Relaxed structures from a DFT study of Pb on Mo's site in MoS2 (P63/mmc)

They can include metastable forms and reference structures, such as a clean host or a free molecule. Learned potentials proposed many of the starting structures, and made any amorphous part.

A periodic cell (Mo17PbS36, charge +2), relaxed in HSE06 with forces of up to 0.11 eV/Å left:
54
Lattice="9.5196 0 0 4.7598 8.2442 0 0 0 12.4361" pbc="T T T"
S 1.781 0.757 1.514
S 7.78 0.821 1.54
S 4.764 0.889 1.534
S 9.479 3.916 1.516
S 7.962 6.433 1.486
S 11.086 6.432 1.528
S 3.15 3.642 1.595
S 6.352 3.659 1.585
S 4.759 6.415 1.579
Mo 3.272 1.774 3.117
Mo 6.243 1.807 3.105
Pb 9.577 1.868 3.116
Mo 4.755 4.579 3.108
Mo 7.872 4.733 3.114
Mo 11.109 4.701 3.1
Mo 6.446 7.197 3.103
Mo 12.623 7.243 3.111
Mo 9.509 7.324 3.108
S 3.142 3.655 4.62
S 6.351 3.659 4.635
S 4.759 6.416 4.634
S 1.781 0.752 4.706
S 7.775 0.82 4.68
S 4.767 0.891 4.684
S 9.483 3.922 4.704
S 7.964 6.429 4.73
S 11.084 6.433 4.685
S 3.174 1.831 7.799
S 6.343 1.832 7.8
S 9.52 1.833 7.798
S 4.757 4.578 7.799
S 7.932 4.58 7.801
S 11.107 4.58 7.796
S 6.346 7.327 7.802
S 9.52 7.333 7.801
S 12.694 7.328 7.799
Mo 1.593 0.919 9.327
Mo 4.762 0.922 9.33
Mo 7.94 0.922 9.329
Mo 3.177 3.668 9.328
Mo 6.35 3.668 9.329
Mo 9.524 3.671 9.328
Mo 4.763 6.416 9.328
Mo 7.94 6.419 9.328
Mo 11.111 6.414 9.327
S 3.172 1.832 10.86
S 6.346 1.833 10.857
S 9.521 1.832 10.858
S 4.756 4.579 10.858
S 7.932 4.581 10.854
S 11.106 4.581 10.857
S 6.345 7.328 10.856
S 9.525 7.327 10.855
S 12.691 7.326 10.857

A periodic cell (Mo17PbS36, charge +1, net moment 1 μB), relaxed in HSE06:
54
Lattice="9.5196 0 0 4.7598 8.2442 0 0 0 12.4361" pbc="T T T"
S 1.773 0.769 1.51
S 7.772 0.819 1.52
S 4.762 0.898 1.536
S 9.492 3.902 1.514
S 7.967 6.433 1.496
S 11.087 6.432 1.526
S 3.162 3.658 1.591
S 6.35 3.659 1.584
S 4.76 6.424 1.577
Mo 3.268 1.79 3.106
Mo 6.254 1.803 3.106
Pb 9.557 1.858 3.104
Mo 4.762 4.592 3.106
Mo 7.888 4.72 3.106
Mo 11.117 4.697 3.105
Mo 6.44 7.216 3.105
Mo 9.515 7.327 3.105
Mo 12.619 7.252 3.105
S 3.162 3.658 4.62
S 6.351 3.658 4.627
S 4.76 6.424 4.633
S 1.772 0.769 4.7
S 7.773 0.819 4.689
S 4.763 0.897 4.676
S 9.493 3.901 4.697
S 7.967 6.432 4.715
S 11.088 6.431 4.685
S 3.174 1.832 7.791
S 6.346 1.832 7.791
S 9.52 1.832 7.79
S 4.759 4.579 7.79
S 7.931 4.58 7.792
S 11.107 4.58 7.79
S 6.346 7.328 7.793
S 9.521 7.331 7.792
S 12.693 7.328 7.791
Mo 1.591 0.92 9.325
Mo 4.764 0.921 9.324
Mo 7.937 0.92 9.324
Mo 3.177 3.668 9.324
Mo 6.349 3.668 9.324
Mo 9.524 3.669 9.323
Mo 4.763 6.415 9.324
Mo 7.937 6.416 9.324
Mo 11.111 6.416 9.323
S 3.174 1.833 10.858
S 6.346 1.832 10.857
S 9.52 1.833 10.858
S 4.759 4.58 10.858
S 7.932 4.58 10.855
S 11.107 4.581 10.856
S 6.345 7.327 10.856
S 9.521 7.329 10.855
S 12.693 7.328 10.856

A periodic cell (Mo17PbS36, net moment 2 μB), relaxed in HSE06 with forces of up to 0.11 eV/Å left:
54
Lattice="9.5196 0 0 4.7598 8.2442 0 0 0 12.4361" pbc="T T T"
S 1.769 0.794 1.518
S 7.773 0.823 1.531
S 4.77 0.891 1.52
S 9.506 3.892 1.515
S 7.959 6.433 1.518
S 11.089 6.44 1.521
S 3.15 3.652 1.598
S 6.352 3.663 1.589
S 4.76 6.413 1.587
Mo 3.286 1.777 3.106
Mo 6.242 1.801 3.105
Pb 9.55 1.858 3.103
Mo 4.754 4.576 3.106
Mo 7.896 4.7 3.105
Mo 11.115 4.709 3.105
Mo 6.423 7.236 3.105
Mo 9.524 7.334 3.106
Mo 12.62 7.251 3.106
S 3.149 3.652 4.613
S 6.352 3.663 4.621
S 4.761 6.413 4.624
S 1.768 0.794 4.692
S 7.775 0.823 4.679
S 4.771 0.891 4.692
S 9.507 3.89 4.694
S 7.96 6.432 4.693
S 11.089 6.439 4.689
S 3.174 1.832 7.791
S 6.346 1.832 7.79
S 9.52 1.833 7.79
S 4.759 4.58 7.789
S 7.932 4.58 7.791
S 11.107 4.58 7.79
S 6.345 7.328 7.791
S 9.52 7.33 7.792
S 12.693 7.329 7.79
Mo 1.591 0.92 9.324
Mo 4.764 0.921 9.324
Mo 7.937 0.92 9.324
Mo 3.177 3.668 9.324
Mo 6.349 3.668 9.324
Mo 9.524 3.669 9.324
Mo 4.763 6.415 9.323
Mo 7.936 6.416 9.324
Mo 11.111 6.416 9.323
S 3.174 1.833 10.858
S 6.347 1.832 10.858
S 9.52 1.833 10.858
S 4.759 4.58 10.858
S 7.932 4.58 10.856
S 11.107 4.581 10.857
S 6.345 7.327 10.857
S 9.521 7.328 10.856
S 12.693 7.328 10.857

A periodic cell (Mo17PbS36, charge -1, net moment 1 μB), relaxed in HSE06:
54
Lattice="9.5196 0 0 4.7598 8.2442 0 0 0 12.4361" pbc="T T T"
S 1.744 0.786 1.517
S 7.771 0.822 1.542
S 4.749 0.902 1.536
S 9.486 3.868 1.517
S 7.96 6.429 1.524
S 11.081 6.416 1.535
S 3.168 3.666 1.589
S 6.346 3.662 1.588
S 4.754 6.425 1.591
Mo 3.252 1.816 3.106
Mo 6.239 1.81 3.106
Pb 9.566 1.867 3.115
Mo 4.758 4.584 3.106
Mo 7.894 4.692 3.105
Mo 11.126 4.662 3.106
Mo 6.431 7.242 3.106
Mo 9.51 7.325 3.105
Mo 12.609 7.251 3.106
S 3.169 3.666 4.622
S 6.347 3.662 4.623
S 4.755 6.423 4.621
S 1.75 0.782 4.7
S 7.766 0.817 4.675
S 4.75 0.901 4.676
S 9.486 3.873 4.699
S 7.961 6.428 4.686
S 11.081 6.416 4.676
S 3.174 1.831 7.789
S 6.347 1.831 7.788
S 9.52 1.831 7.788
S 4.76 4.579 7.788
S 7.932 4.579 7.79
S 11.107 4.579 7.788
S 6.346 7.326 7.79
S 9.52 7.329 7.79
S 12.693 7.328 7.788
Mo 1.591 0.918 9.323
Mo 4.764 0.92 9.324
Mo 7.937 0.919 9.323
Mo 3.177 3.666 9.324
Mo 6.349 3.666 9.324
Mo 9.523 3.667 9.323
Mo 4.763 6.414 9.323
Mo 7.936 6.415 9.324
Mo 11.111 6.415 9.323
S 3.173 1.831 10.859
S 6.347 1.831 10.859
S 9.52 1.831 10.859
S 4.76 4.579 10.86
S 7.932 4.579 10.857
S 11.107 4.579 10.858
S 6.346 7.327 10.858
S 9.521 7.327 10.857
S 12.693 7.328 10.858

A periodic cell (Mo17PbS36, charge -2), relaxed in HSE06:
54
Lattice="9.5196 0 0 4.7598 8.2442 0 0 0 12.4361" pbc="T T T"
S 1.758 0.792 1.514
S 4.779 0.906 1.525
S 9.5 3.881 1.512
S 11.108 6.439 1.531
S 7.815 0.847 1.552
S 3.164 3.659 1.595
S 6.355 3.677 1.593
S 4.774 6.408 1.594
S 7.967 6.436 1.553
Mo 3.278 1.798 3.109
Mo 6.256 1.819 3.108
Pb 9.596 1.878 3.111
Mo 4.757 4.575 3.108
Mo 7.913 4.677 3.107
Mo 11.128 4.685 3.107
Mo 6.416 7.258 3.109
Mo 9.537 7.341 3.108
Mo 12.643 7.256 3.109
S 3.163 3.66 4.621
S 6.356 3.677 4.621
S 4.774 6.407 4.625
S 1.762 0.789 4.706
S 7.814 0.844 4.667
S 4.78 0.906 4.691
S 9.501 3.88 4.703
S 7.968 6.435 4.664
S 11.107 6.437 4.685
S 3.187 1.839 7.79
S 6.36 1.839 7.79
S 9.532 1.841 7.79
S 4.772 4.587 7.788
S 7.944 4.587 7.79
S 11.119 4.588 7.79
S 6.358 7.334 7.79
S 9.532 7.337 7.79
S 12.706 7.337 7.788
Mo 1.603 0.926 9.326
Mo 4.776 0.927 9.327
Mo 7.949 0.927 9.326
Mo 3.189 3.674 9.326
Mo 6.361 3.674 9.326
Mo 9.535 3.676 9.327
Mo 4.775 6.422 9.326
Mo 7.948 6.423 9.326
Mo 11.123 6.423 9.326
S 3.185 1.839 10.863
S 6.36 1.839 10.864
S 9.533 1.84 10.863
S 4.772 4.587 10.864
S 7.943 4.588 10.862
S 11.12 4.589 10.863
S 6.358 7.336 10.862
S 9.533 7.335 10.862
S 12.705 7.337 10.863

A periodic cell (Mo17PbS36), relaxed in HSE06 with forces of up to 0.12 eV/Å left:
54
Lattice="9.5196 0 0 4.7598 8.2442 0 0 0 12.4361" pbc="T T T"
S 1.758 0.77 1.518
S 7.754 0.804 1.524
S 4.746 0.907 1.544
S 9.488 3.885 1.523
S 7.975 6.432 1.511
S 11.08 6.411 1.532
S 3.191 3.678 1.585
S 6.359 3.659 1.582
S 4.759 6.44 1.584
Mo 3.248 1.834 3.105
Mo 6.242 1.814 3.106
Pb 9.557 1.856 3.103
Mo 4.782 4.603 3.105
Mo 7.903 4.71 3.105
Mo 11.141 4.659 3.105
Mo 6.454 7.231 3.105
Mo 12.606 7.241 3.104
Mo 9.516 7.325 3.105
S 3.191 3.677 4.625
S 6.359 3.658 4.629
S 4.76 6.44 4.627
S 1.757 0.77 4.691
S 7.755 0.804 4.684
S 4.746 0.906 4.666
S 9.489 3.883 4.688
S 7.975 6.432 4.699
S 11.081 6.41 4.679
S 3.173 1.833 7.791
S 6.346 1.832 7.79
S 9.52 1.832 7.79
S 4.76 4.58 7.79
S 7.932 4.58 7.791
S 11.107 4.58 7.79
S 6.346 7.328 7.792
S 9.521 7.331 7.792
S 12.693 7.328 7.79
Mo 1.591 0.92 9.325
Mo 4.764 0.921 9.324
Mo 7.936 0.92 9.324
Mo 3.177 3.668 9.324
Mo 6.349 3.668 9.324
Mo 9.523 3.668 9.324
Mo 4.763 6.415 9.324
Mo 7.937 6.416 9.324
Mo 11.111 6.416 9.324
S 3.173 1.833 10.859
S 6.346 1.832 10.859
S 9.52 1.833 10.859
S 4.76 4.58 10.859
S 7.932 4.58 10.856
S 11.107 4.58 10.857
S 6.346 7.327 10.857
S 9.521 7.329 10.856
S 12.693 7.328 10.858

A periodic cell (Mo17PbS36, charge +2), relaxed in DD-RSH-CAM:
54
Lattice="9.5196 0 0 4.7598 8.2442 0 0 0 12.4361" pbc="T T T"
S 1.783 0.754 1.51
S 7.777 0.82 1.536
S 4.763 0.891 1.537
S 9.478 3.919 1.512
S 7.962 6.433 1.487
S 11.088 6.431 1.531
S 3.153 3.644 1.594
S 6.351 3.66 1.583
S 4.759 6.414 1.577
Mo 3.268 1.777 3.117
Mo 6.246 1.81 3.105
Pb 9.577 1.869 3.116
Mo 4.756 4.58 3.108
Mo 7.872 4.731 3.114
Mo 11.109 4.696 3.1
Mo 6.444 7.198 3.102
Mo 12.626 7.244 3.111
Mo 9.509 7.324 3.108
S 3.145 3.657 4.622
S 6.35 3.66 4.637
S 4.759 6.415 4.636
S 1.783 0.749 4.711
S 7.773 0.818 4.684
S 4.766 0.893 4.681
S 9.481 3.925 4.708
S 7.963 6.429 4.728
S 11.085 6.432 4.682
S 3.174 1.831 7.8
S 6.343 1.832 7.801
S 9.52 1.833 7.799
S 4.757 4.578 7.8
S 7.932 4.58 7.801
S 11.107 4.58 7.797
S 6.346 7.327 7.804
S 9.52 7.333 7.802
S 12.694 7.328 7.8
Mo 1.593 0.919 9.327
Mo 4.762 0.922 9.33
Mo 7.941 0.922 9.329
Mo 3.178 3.668 9.328
Mo 6.35 3.668 9.329
Mo 9.524 3.671 9.328
Mo 4.763 6.416 9.328
Mo 7.94 6.419 9.329
Mo 11.111 6.413 9.327
S 3.172 1.832 10.86
S 6.346 1.833 10.856
S 9.521 1.832 10.857
S 4.755 4.579 10.857
S 7.932 4.58 10.853
S 11.106 4.581 10.856
S 6.345 7.328 10.855
S 9.525 7.326 10.855
S 12.691 7.326 10.855

A periodic cell (Mo17PbS36, charge +1, net moment 1 μB), relaxed in DD-RSH-CAM:
54
Lattice="9.5196 0 0 4.7598 8.2442 0 0 0 12.4361" pbc="T T T"
S 1.776 0.766 1.505
S 7.77 0.818 1.516
S 4.763 0.899 1.537
S 9.49 3.907 1.509
S 7.966 6.434 1.497
S 11.089 6.432 1.527
S 3.162 3.658 1.591
S 6.35 3.659 1.582
S 4.76 6.422 1.575
Mo 3.266 1.79 3.106
Mo 6.255 1.805 3.106
Pb 9.558 1.858 3.104
Mo 4.761 4.591 3.106
Mo 7.887 4.72 3.106
Mo 11.116 4.696 3.105
Mo 6.438 7.215 3.104
Mo 9.516 7.327 3.105
Mo 12.623 7.253 3.105
S 3.161 3.658 4.62
S 6.35 3.659 4.629
S 4.76 6.422 4.635
S 1.775 0.766 4.705
S 7.771 0.818 4.694
S 4.764 0.898 4.675
S 9.491 3.906 4.702
S 7.967 6.433 4.714
S 11.089 6.431 4.683
S 3.174 1.832 7.792
S 6.346 1.832 7.792
S 9.52 1.832 7.79
S 4.759 4.579 7.791
S 7.931 4.58 7.793
S 11.107 4.58 7.791
S 6.345 7.327 7.794
S 9.52 7.331 7.793
S 12.693 7.328 7.792
Mo 1.591 0.92 9.325
Mo 4.764 0.921 9.324
Mo 7.938 0.92 9.324
Mo 3.177 3.668 9.324
Mo 6.349 3.668 9.324
Mo 9.524 3.669 9.323
Mo 4.763 6.415 9.324
Mo 7.937 6.416 9.324
Mo 11.111 6.416 9.323
S 3.173 1.833 10.857
S 6.346 1.832 10.857
S 9.52 1.833 10.857
S 4.758 4.58 10.857
S 7.932 4.58 10.854
S 11.107 4.581 10.855
S 6.345 7.327 10.855
S 9.521 7.329 10.855
S 12.692 7.327 10.856

A periodic cell (Mo17PbS36, net moment 2 μB), relaxed in DD-RSH-CAM:
54
Lattice="9.5196 0 0 4.7598 8.2442 0 0 0 12.4361" pbc="T T T"
S 1.772 0.792 1.513
S 7.771 0.822 1.526
S 4.771 0.892 1.521
S 9.505 3.896 1.51
S 7.959 6.433 1.518
S 11.09 6.44 1.522
S 3.149 3.651 1.598
S 6.351 3.663 1.589
S 4.76 6.413 1.586
Mo 3.284 1.776 3.106
Mo 6.243 1.802 3.105
Pb 9.55 1.859 3.103
Mo 4.755 4.576 3.105
Mo 7.895 4.699 3.105
Mo 11.114 4.708 3.105
Mo 6.422 7.237 3.105
Mo 9.524 7.334 3.106
Mo 12.622 7.252 3.106
S 3.149 3.652 4.613
S 6.352 3.663 4.622
S 4.76 6.412 4.625
S 1.771 0.792 4.697
S 7.773 0.822 4.683
S 4.772 0.891 4.691
S 9.506 3.894 4.699
S 7.959 6.432 4.692
S 11.09 6.439 4.689
S 3.174 1.832 7.791
S 6.346 1.832 7.791
S 9.52 1.832 7.79
S 4.759 4.579 7.79
S 7.931 4.58 7.792
S 11.107 4.58 7.79
S 6.345 7.327 7.792
S 9.52 7.33 7.793
S 12.693 7.329 7.79
Mo 1.591 0.92 9.324
Mo 4.764 0.921 9.324
Mo 7.938 0.92 9.324
Mo 3.177 3.668 9.324
Mo 6.349 3.668 9.324
Mo 9.524 3.669 9.324
Mo 4.763 6.415 9.323
Mo 7.937 6.416 9.324
Mo 11.111 6.416 9.323
S 3.173 1.832 10.858
S 6.347 1.832 10.858
S 9.52 1.833 10.858
S 4.759 4.58 10.858
S 7.931 4.58 10.856
S 11.107 4.581 10.856
S 6.345 7.327 10.856
S 9.521 7.328 10.855
S 12.693 7.328 10.857

A periodic cell (Mo17PbS36, charge -1, net moment 1 μB), relaxed in DD-RSH-CAM:
54
Lattice="9.5196 0 0 4.7598 8.2442 0 0 0 12.4361" pbc="T T T"
S 1.747 0.785 1.512
S 7.769 0.82 1.538
S 4.75 0.902 1.536
S 9.486 3.872 1.512
S 7.96 6.429 1.525
S 11.081 6.417 1.535
S 3.167 3.666 1.59
S 6.346 3.662 1.587
S 4.754 6.424 1.59
Mo 3.252 1.814 3.106
Mo 6.24 1.81 3.106
Pb 9.566 1.867 3.115
Mo 4.758 4.584 3.105
Mo 7.894 4.692 3.105
Mo 11.125 4.663 3.106
Mo 6.429 7.242 3.106
Mo 9.51 7.325 3.105
Mo 12.61 7.252 3.106
S 3.168 3.666 4.621
S 6.347 3.662 4.623
S 4.754 6.423 4.622
S 1.753 0.781 4.705
S 7.765 0.816 4.68
S 4.75 0.901 4.675
S 9.487 3.877 4.704
S 7.961 6.429 4.686
S 11.081 6.417 4.675
S 3.174 1.831 7.79
S 6.347 1.831 7.789
S 9.52 1.831 7.788
S 4.759 4.579 7.788
S 7.932 4.579 7.79
S 11.107 4.579 7.789
S 6.345 7.326 7.79
S 9.52 7.329 7.79
S 12.693 7.328 7.788
Mo 1.591 0.918 9.323
Mo 4.764 0.92 9.324
Mo 7.937 0.919 9.323
Mo 3.177 3.666 9.324
Mo 6.349 3.666 9.324
Mo 9.523 3.667 9.323
Mo 4.763 6.414 9.323
Mo 7.936 6.415 9.324
Mo 11.111 6.415 9.323
S 3.173 1.831 10.858
S 6.347 1.83 10.859
S 9.52 1.831 10.858
S 4.76 4.579 10.859
S 7.932 4.579 10.857
S 11.107 4.579 10.857
S 6.346 7.327 10.857
S 9.521 7.327 10.857
S 12.693 7.328 10.858

A periodic cell (Mo17PbS36, charge -2), relaxed in DD-RSH-CAM:
54
Lattice="9.5196 0 0 4.7598 8.2442 0 0 0 12.4361" pbc="T T T"
S 1.761 0.791 1.51
S 7.812 0.846 1.546
S 4.78 0.906 1.524
S 9.501 3.884 1.508
S 11.108 6.44 1.53
S 3.163 3.658 1.596
S 6.355 3.677 1.593
S 4.774 6.409 1.594
S 7.967 6.436 1.553
Mo 3.279 1.796 3.109
Mo 6.256 1.818 3.108
Pb 9.595 1.878 3.111
Mo 4.757 4.575 3.108
Mo 7.914 4.677 3.107
Mo 11.126 4.687 3.107
Mo 6.416 7.259 3.11
Mo 9.537 7.34 3.108
Mo 12.642 7.257 3.109
S 3.162 3.66 4.62
S 6.356 3.677 4.621
S 4.774 6.407 4.625
S 1.765 0.788 4.71
S 7.812 0.843 4.673
S 4.781 0.905 4.692
S 9.501 3.883 4.707
S 7.968 6.435 4.663
S 11.107 6.438 4.686
S 3.187 1.839 7.79
S 6.36 1.838 7.79
S 9.532 1.84 7.79
S 4.772 4.587 7.788
S 7.944 4.587 7.791
S 11.119 4.588 7.79
S 6.357 7.334 7.791
S 9.532 7.337 7.79
S 12.706 7.337 7.789
Mo 1.603 0.926 9.325
Mo 4.776 0.927 9.327
Mo 7.949 0.927 9.326
Mo 3.189 3.674 9.326
Mo 6.361 3.674 9.326
Mo 9.535 3.676 9.327
Mo 4.775 6.422 9.326
Mo 7.948 6.423 9.326
Mo 11.123 6.423 9.326
S 3.185 1.839 10.863
S 6.36 1.839 10.864
S 9.533 1.84 10.863
S 4.772 4.587 10.864
S 7.943 4.587 10.861
S 11.12 4.589 10.862
S 6.358 7.335 10.862
S 9.533 7.335 10.862
S 12.705 7.337 10.862

A periodic cell (Mo17PbS36), relaxed in DD-RSH-CAM:
54
Lattice="9.5196 0 0 4.7598 8.2442 0 0 0 12.4361" pbc="T T T"
S 1.761 0.768 1.513
S 7.752 0.803 1.519
S 4.747 0.908 1.546
S 9.488 3.889 1.518
S 7.975 6.432 1.513
S 11.082 6.412 1.533
S 3.19 3.677 1.585
S 6.358 3.659 1.581
S 4.759 6.439 1.582
Mo 3.248 1.832 3.105
Mo 6.245 1.815 3.106
Pb 9.556 1.855 3.103
Mo 4.78 4.602 3.105
Mo 7.902 4.708 3.106
Mo 11.139 4.66 3.105
Mo 6.45 7.231 3.105
Mo 12.609 7.242 3.104
Mo 9.517 7.325 3.105
S 3.19 3.676 4.625
S 6.358 3.659 4.63
S 4.76 6.438 4.628
S 1.76 0.767 4.695
S 7.754 0.803 4.69
S 4.748 0.907 4.665
S 9.489 3.888 4.692
S 7.974 6.432 4.697
S 11.083 6.412 4.677
S 3.173 1.833 7.791
S 6.346 1.832 7.791
S 9.52 1.832 7.79
S 4.76 4.58 7.79
S 7.932 4.58 7.792
S 11.107 4.58 7.791
S 6.346 7.327 7.793
S 9.521 7.331 7.792
S 12.692 7.328 7.791
Mo 1.591 0.92 9.325
Mo 4.764 0.921 9.324
Mo 7.937 0.92 9.324
Mo 3.177 3.668 9.324
Mo 6.349 3.668 9.324
Mo 9.523 3.669 9.323
Mo 4.763 6.415 9.324
Mo 7.937 6.416 9.324
Mo 11.111 6.416 9.324
S 3.173 1.833 10.858
S 6.346 1.832 10.858
S 9.519 1.832 10.858
S 4.76 4.58 10.858
S 7.932 4.58 10.855
S 11.107 4.58 10.857
S 6.346 7.327 10.857
S 9.521 7.329 10.856
S 12.693 7.328 10.857
